trigonal germanium telluride [P3m1] | rVV10 | V/N 32.1 Å³/atom [expt.: GeTe (Fm-3m): volume = 26.81 Å³/atom (diffraction)]
Mn2PtNi5 [Pbam], Au substituting for Pt, 1 in 4 | r²SCAN | D(E) averaged from about 0.4 eV below to about 0.4 eV above E_F 0.592 states/eV per atom | spin polarisation in the vicinity of the Fermi level -31.53 % | total spin magnetic moment of the cell 44.08 μB | maximum site-projected spin moment 3.726 μB
orthorhombic barium zinc oxysulfide(1 0 0) surface [Pca2_1], slab thickness = 9.4 Å | GGA-PBEsol | surface energy 0.42 J/m2
LaOAt, neutral V_O center in a sheet, supercell of 24 atoms | r²SCAN | E_vac − E_VBM 3.84 eV
monoclinic GaAl4P2Sb3 [Cm] | GGA-PBEsol | CBM effective mass 0.33 mₑ
trigonal Zn6Se5Te [P31m] | r2SCANh | calculated max. energy gap near E_F 2.413 eV | calculated occupied-unoccupied gap 2.413 eV
rhombohedral Sb2S2Te [R-3m], 2D sheet, 2-layer slab | rMS-RPBEl | electron affinity (EA) 4.63 eV
IrCo5 [P-62m], Zn substituting for Co (next to 9 Co and 3 Ir), 1 in 30 | PBEsol+DMFT | maximum PM-phase persistent d-shell moment 0.719 μB | largest instantaneous d-shell magnetic moment 1.623 μB
tetragonal MnAgAl2 [P4/mmm], neutral Mn_Ag center, supercell of 32 atoms | r2SCAN+rVV10 | D(E) averaged from about 0.4 eV below to about 0.4 eV above E_F 0.390 states/eV per atom | spin polarisation in the vicinity of the Fermi level -20.54 % | total spin magnetic moment of the cell 27.12 μB | maximum site-projected spin moment 3.803 μB
rhombohedral V3Ru2Ga2(10-11) surface [R-3m], slab thickness = 3.6 Å | GGA-PBEsol | D(E) averaged from about 0.2 eV below to about 0.2 eV above E_F 1.270 states/eV per atom
Ga2AlB3As6 [Cm], neutral B interstitial, 48-atom cell | optPBE-vdW (remark: doubtful: the moment doesn't fit the electron count, so bands are partly filled on this k-mesh) | total spin magnetic moment of the cell 0.682 μB | maximum site-projected spin moment 0.172 μB
trigonal Ti2Ru3Ga(10-10) surface [P-3m1], slab thickness = 3.7 Å | r²SCAN (remark: doubtful) | D(E) averaged from about 0.2 eV below to about 0.2 eV above E_F 1.060 states/eV per atom
Y3AlO [R-3m], Sn substituting for Al, 1 in 7 | r²SCAN | cell parameter a 6.682 Å | lattice constant c 8.182 Å | mean dopant–neighbour distance over the 12 closest atoms 3.364 Å | per-atom volume change ΔV/V_0 0.320 %
tetragonal Ca2Pd3(1 0 0) surface [P4/mbm], slab thickness = 3.5 Å | r2SCAN+rVV10+SOC | calculated band gap 0.00 eV
MgO [Fm-3m], Te substituting for Mg, 1 in 27 | rev-vdW-DF2 (remark: doubtful) | calculated max. energy gap near E_F 2.123 eV [expt.: undoped MgO (rock-salt, Fm-3m): band gap = 8.0 eV (approximate value)]
monoclinic NaCu2H2Se2O10 [C2/m] | MS-B86bl | maximum site-projected spin moment 0.345 μB
Ca4InSb [P4/mmm], (101) surface, 8.6 Å film | GGA-PBEsol | surface energy 0.48 J/m2
MgZrSb, (100)-oriented film, ~11 Å thick, indexed on the ordered crystal's axes | GGA-PBEsol | vacuum work function 3.95 eV
tetragonal InGa4Sb5 [I-4], Pb_Ga center, substitution level 1/12 | r²SCAN | substitution energy 1.26 eV
tetragonal TiVO4(1 0 0) surface [I4_1md], slab thickness = 9.7 Å | TM | vacuum work function 5.38 eV
rhombohedral Ag4CoIr3Te8 [R-3m] | MACE-MPA-0 (machine-learned potential) (remark: doubtful: the cell and its end members may not have kept one structure) | excess enthalpy over a mechanical mixture of R-3m AgIrTe2 and R-3m AgCoTe2 12.30 meV per atom
monoclinic Bi2Sb4SeTe8 [Cm], 2D sheet, 1 ML | rev-vdW-DF2 | CBM effective mass 0.10 mₑ
cubic ScMnRh2 [Fm-3m] | GGA-PBEsol | D(E) averaged from about 0.2 eV below to about 0.2 eV above E_F 0.457 states/eV per atom | mean magnitude of the group velocity on the Fermi surface 2.799 10⁵ m/s | spin polarisation in the vicinity of the Fermi level 54.56 % | G_H 73.02 GPa | polycrystalline Young's modulus (Hill) 192.0 GPa | second-order elastic constant C11 255.6 GPa
ZrVO4F [C2/m] | DD-RSH-CAM | calculated max. energy gap near E_F 5.721 eV | calculated occupied-unoccupied gap 5.721 eV
CdAlSbS [R3m] | HISS | calculated band gap 1.34 eV
hexagonal Mg3AlB8 [P6/mmm], neutral Mg_Al center, 48-atom cell, μ_i = μ_i(pure element) | PET-MAD-S 1.6 (machine-learned potential) | formation enthalpy -0.09 eV
Sc5GeS5, (100)-oriented film, thickness t ≈ 11 Å (ordered-cell indices), In substitution at the outermost Sc sites | LDA (remark: doubtful) | vacuum work function 5.46 eV
monoclinic Pd5Au2Zn2(0 1 0) surface [C2/m], slab thickness = 6.0 Å | SG4 | vacuum work function 4.82 eV
orthorhombic Ta3Pd [Cmmm] | HSE (remark: doubtful: it includes the strain energy of another functional's geometry) | ΔH_f -0.21 eV per atom
monoclinic CoPt3Ni2 [C2/m] | SevenNet-l3i5 (machine-learned potential) | K_0 218 GPa
orthorhombic InAsS3 [Pnma], Bi_As center, substitution level 1/8 | LDA | calculated max. energy gap near E_F 0.757 eV | calculated occupied-unoccupied gap 0.757 eV
Sc2Ge [P4/nmm], (001) surface, 7.4 Å film | HSE03 (remark: doubtful: it includes the strain energy of another functional's geometry) | surface energy 0.98 J/m2